Computed values

Crystal  Space group  System  Theory  Remark  Result  expt.
C54 TiSi2  Fddd  -  LDA  doubtful: it includes the strain energy of another functional's geometry  E_form -0.7 eV atom⁻¹  formation enthalpy -160 kJ/mol (mass spectrometry)
BiGeInSe4  -  atomically thin sheet  optB88-vdW  doubtful: it includes the strain energy of another functional's geometry  E_form -0.4 eV atom⁻¹  -
Co4Pd  Immm  (010)-oriented surface, slab thickness = 3.5 Å  GGA-PBE  -  spin polarization near EF -74.27 %; maximum site-projected spin moment 1.886 μB  -
moly disulfide  -  atomically thin sheet  GGA-PBE  -  IP 5.9 eV  -
18R-ZnS  R3m  As substituting for S (site 3 of 6), 16.7% As  GGA-PBEsol  -  unit cell dimension a 3.769 Å; lattice parameter c 57.39 Å; mean dopant–neighbour distance over the 4 closest atoms 2.449 Å; relative variation of the volume per atom 1.933 %  -
TiTaSi2  Immm  (100) surface, 8.9 Å film  r²SCAN  doubtful  density of states N(E) averaged over approximately EF ± 0.2 eV 0.660 states/eV per atom  -
S2SeSn2Te  P3m1  Sb dopant on a Te site, -0.75% biaxial strain in the (0001) plane (indexed on the ordered cell), 1 in 4  r2SCAN+rVV10  doubtful: it includes the strain energy of another functional's geometry  substitutional energy 0.3 eV  -
zinc-blende CdTe  F-43m  -  GGA-PBE  -  polycrystalline shear modulus in the Voigt-Reuss-Hill approximation 13.79 GPa; E_VRH 36.67 GPa; elastic stiffness constant C11 47.16 GPa; elastic stiffness constant C12 30.23 GPa; elastic stiffness constant C44 19.13 GPa; ν (Hill average) 0.330  shear modulus 14.2 GPa, Young's modulus 37.3 GPa, C11 53.8 GPa (293 K), C12 36.8 GPa (298 K), C44 20.44 GPa (single crystal, 293 K, ultrasonic), Poisson's ratio 0.41 (zincblende)